Calculated properties

With r2SCAN meta-GGA, we obtain for Hf2CuPd (P21/m) (4 + 4 superlattice) a density of states within about 0.4 eV of the Fermi level of 0.577 states/eV per atom.
With DFT (PBEsol), we obtain for GdAlGa (P6/mmm) (1 + 1 superlattice) a density of states within about 0.4 eV of the Fermi level of 0.579 states/eV per atom, a spin polarisation near the Fermi level of -33.47 % and a largest spin moment on one atom of 6.837 μB.
With r2SCAN meta-GGA, we obtain for MnFeCo6Ga4 (Cmmm) (2 + 2 superlattice) a density of states within about 0.4 eV of the Fermi level of 0.587 states/eV per atom, a spin polarisation near the Fermi level of -10.78 % and a largest spin moment on one atom of 3.313 μB.
Calculations on AuCuAgS₂ (P4/mmm) (1:1 superlattice) with DFT (PBEsol) yield a density of states within about 0.4 eV of the Fermi level of 0.213 states/eV per atom.
Calculations on BaSrAg₄Al₂ (Amm2) (1:1 superlattice) with WC yield a density of states within about 0.4 eV of the Fermi level of 0.564 states/eV per atom.
With r2SCAN meta-GGA, we obtain for Ca₂Pt₂Cd (Immm) a density of states within about 0.4 eV of the Fermi level of 0.383 states/eV per atom.
Calculations on A15 V₃Sn with DFT-LDA yield a density of states within about 0.4 eV of the Fermi level of 1.421 states/eV per atom.
With r2SCAN+SOC, we obtain for Sr₄Pt₂AuZn (P6̄m2) a density of states within about 0.4 eV of the Fermi level of 0.577 states/eV per atom.
With HSE06 hybrid DFT, we obtain for FeCo2Si (Fm-3m) a density of states within about 0.4 eV of the Fermi level of 0.111 states/eV per atom, a spin polarisation near the Fermi level of 99.94 % and a largest spin moment on one atom of 3.297 μB. Measurements on it find an ordered moment of 2.6 μB (L2_1 full Heusler, for Fe, 300 K, XMCD at L2).
With r2SCAN meta-GGA, we obtain for HfTiC (R3̄m) (2:2 superlattice) a density of states within about 0.4 eV of the Fermi level of 0.444 states/eV per atom.
Calculations on BaCaAg₄Ge₄ (P4/nmm) (2:2 superlattice) with MGGAC (remark: doubtful: the k-mesh, or the interpolation on it, may be too coarse) yield a density of states within about 0.4 eV of the Fermi level of 0.319 states/eV per atom.
With r2SCAN meta-GGA, we obtain for AgCd5 (P4/mmm) a density of states within about 0.4 eV of the Fermi level of 0.344 states/eV per atom.